Computed values

| Compound | Space group | System | lab value | Theory | Remark | Result |
|---|---|---|---|---|---|---|
| TiCuSi | No. 62 | - | - | DFT (r2SCAN) | - | bulk modulus B 161 GPa |
| gold(III) oxide (Au2O3) | No. 43 | - | - | DFT (r2SCAN) | - | total magnetic moment per atom 0.00 Bohr magnetons per atom |
| B1 rubidium chloride | - | - | - | r2SCAN+rVV10 | - | total magnetic moment per atom 0.00 Bohr magnetons per atom |
| HgSnS3 | No. 9 | - | - | hybrid DFT (HSE06) | - | computed electronic band gap 2.03 eV |
| Hf2TaN3 | No. 15 | non-spin-polarized | - | DFT (r2SCAN) | - | crystal density 14.23 g/cm³; E_coh 7.43 eV per atom; electronic DOS g(E_F) 0.284 per eV per atom |
| Pb15OsTe24 | No. 1 | - | - | r2SCAN+rVV10 | - | mean atomic volume 33.6 Å³/atom |
| Sc3InS | No. 62 | (201) slab | - | DFT (r2SCAN) | - | r2SCAN energy change on adsorption of H2 without dissociation -0.39 eV |
| BaCu2S2 | No. 62 | - | - | r2SCAN+rVV10 | - | ΔE_f -1.14 eV per atom |
| Ti2VSi2 | P4/mbm | - | - | DFT (r2SCAN) | the magnetic order is undecided | largest site-resolved magnetic moment 0.59 μB; μ_0M 0.00 T; absolute DOS spin polarization at E_F 0.00 %; ferromagnetic stabilization energy relative to the lowest competing magnetic order -3 meV per magnetic atom |
| Sr2HfS4 | No. 55 | - | - | the study of doping limits (r2SCAN+rVV10, against HSE06's band edges) | - | p-type Fermi level limit above E_v 0.36 eV |
| Hf3SnN2 | No. 194 | (0001) slab | - | RPBE | - | ΔE_ads of undissociated N2 at the RPBE level -2.34 eV |
| rubidium hexafluorosilicate (Rb2SiF6) | No. 225 | - | - | G₀W₀@r2SCAN (with r2SCAN's spin-orbit coupling added) | - | computed E_g^dir (G0W0+SOC) 12.70 eV; computed difference between the direct and fundamental band gaps (G0W0+SOC) 0.00 eV |
| Zn2SnSiAs4 | No. 82 | - | - | hybrid DFT (HSE06) | - | computed electronic band gap 1.37 eV |
| Ba15MgO4F24 | No. 8 | - | - | PBE0 | - | mean atomic volume 21.1 Å³/atom |
| ScHf3S6 | No. 12 | (001) slab | - | r2SCAN+rVV10 | - | workfunction 2.76 eV |
| NaAlO2 | Pna21 | - | - | a fit to the RPA's screening (on r2SCAN's bands) | - | range-separation parameter of the model dielectric function 1.34 Å⁻¹ |
| rubidium trifluoromethoxide (RbCOF3) | No. 14 | - | - | DD-RSH-CAM with spin-orbit coupling | - | computed lowest direct band-to-band transition energy minus band gap in DD-RSH-CAM 0.00 eV |
| Cu16Mg8RhGe7Te32 | I-42m | - | - | r2SCAN+rVV10 | - | bulk modulus B 53 GPa |
| CuMg2GaS4 | No. 31 | (110) slab | - | DFT (r2SCAN) | - | E_vac − E_VBM 5.35 eV |
| perovskite MnVO3 | - | - | - | hybrid DFT (HSE06) | - | largest site-resolved magnetic moment 4.16 μB; μ_0M 0.00 T; ferromagnetic stabilization energy relative to the lowest competing magnetic order -20 meV per magnetic atom |
| Pt3Sb | No. 139 | - | - | DFT (r2SCAN) | - | ΔE_f -0.19 eV per atom |
| calcium scandate (CaSc2O4) | No. 63 | non-spin-polarized | CaSc2O4 (Pnma): volume = 12.20 Å³/atom (diffraction) | DFT (r2SCAN) | - | mean atomic volume 11.8 Å³/atom |
| Ir16Si15P | No. 8 | isolated P impurity | - | DFT (r2SCAN) | - | dopant solution energy -0.75 eV; dopant solution energy at the solubility limit 0.26 eV; solute misfit volume ΔV -0.1 Å^3; vacancy–solute binding energy E_b 0.23 eV |
| MnSnI4 | No. 12 | - | - | r2SCAN+rVV10 | - | ΔE_f -0.65 eV per atom |
| Ca3CoMnO6 | No. 167 | - | - | DFT (r2SCAN) | - | ΔE_f -2.61 eV per atom |
| FeCo8 | No. 139 | - | - | r2SCAN+rVV10 | - | largest site-resolved magnetic moment 2.93 μB; μ_0M 2.08 T; absolute DOS spin polarization at E_F 59 %; ferromagnetic stabilization energy relative to the lowest competing magnetic order 175 meV per magnetic atom |
| BaCdTl3 | I4mm | - | - | DFT (r2SCAN) | - | computed electronic band gap 0.00 eV |
| InGe6Te8 | No. 148 | (0001) slab | - | RPBE | - | adsorption energy of atomic hydrogen at the GGA-RPBE level 0.14 eV; E_ads of OH (RPBE) 0.38 eV; H adsorption energy minus OH adsorption energy (RPBE) -0.24 eV |
| V2Mo2O11 | No. 15 | - | - | r2SCAN+U | - | total magnetic moment per atom 0.00 Bohr magnetons per atom |
| Sc4AsSe4 | No. 87 | (001) slab | - | RPBE | - | adsorption energy of atomic nitrogen at the GGA-RPBE level 0.58 eV |
| Mg16Ge7Si8CN32 | No. 1 | - | - | r2SCANh | - | crystal density 3.75 g/cm³ |
| β-lead(II) oxide | - | - | - | optB86b-vdW | - | total magnetic moment per atom 0.00 Bohr magnetons per atom |